Task: estimate the DFT-LDA result for CdI2-type magnesium dibromide ((0001)-plane biaxial strain: -1%).
Answer: strain energy 1.192 meV per atom and average in-plane stress (σ$_{xx}$ + σ$_{yy}$)/2 (tensile > 0) -0.778 GPa

Q: What does r2SCAN meta-GGA give for double perovskite FeCrLa$_2$O$_6$ (R$\bar{3}$)?
A: The net magnetization is 0.2 μB/atom.

Q: What does PET-OMat-S (machine-learned potential) give for Ge$_5$SnN$_8$ (I$\bar{4}$)?
A: The arithmetic mean of the Voigt and Reuss shear moduli is 81.33 GPa, the aggregate Young's modulus Y (VRH) is 209.3 GPa, the C11 is 230.0 GPa, the C12 is 131.2 GPa, the C13 is 131.3 GPa and the C33 is 223.3 GPa.

Q: What does GFN1-xTB (tight binding) give for pyrite-type titanium(IV) oxide (Pa$\bar{3}$)?
A: The volume is 9 Å³/atom.
When TiO2 (P42/mnm) is measured, the volume is 10.41 Å³/atom (diffraction).

Task: estimate the r²SCAN+rVV10 result for Ni$_3$RuSi$_4$ (Pm).
Answer: average DOS within approximately ±0.2 eV of the Fermi level 0.201 states/eV per atom

Q: What does CHGNet 0.3.0 (machine-learned potential) give for W4Mo3N7 (P-6m2) (-1.2% biaxial strain in the (11-20) plane)?
A: The strain energy is 3.616 meV per atom and the average in-plane stress (σ$_{xx}$ + σ$_{yy}$)/2 (tensile > 0) is -4.521 GPa.

Q: What does GGA-PBE give for TiPbO$_2$Te (P4/mmm)?
A: The incompressibility is 86 GPa.

Q: What does rSCAN give for FeNi (C2/m) (uniaxially strained by +3% along [010])?
A: The net magnetization is 1.8 μB/atom.
As measured, unstrained FeNi (alloy, Fm-3m) has a saturation moment per atom of 1.64 μB (magnetic induction).

Q: What does r²SCAN+D3(BJ) give for ReW$_3$S$_4$Se$_4$ (P3m1) (biaxially strained by +2% in the (0001) plane, cell otherwise fixed)?
A: The computed band-gap energy is 0.0 eV.

Task: estimate the GGA-PBEsol result for GaAlN2 (R-3m).
Answer: volume 9 Å³/atom

Q: What does GGA-PBEsol give for CdY$_2$S$_4$ thiospinel (biaxially strained by +1% in the (001) plane, cell otherwise fixed)?
A: The lowest zone-center optical phonon frequency (negative if imaginary) is 55.43 1/cm.

Task: estimate the LDA (VWN) result for L10 AgAu (P4/mmm) ((100)-plane biaxial strain: -0.5%).
Answer: average DOS within approximately ±0.2 eV of the Fermi level 0.249 states/eV per atom and Fermi velocity averaged over the Fermi surface 11.28 10⁵ m/s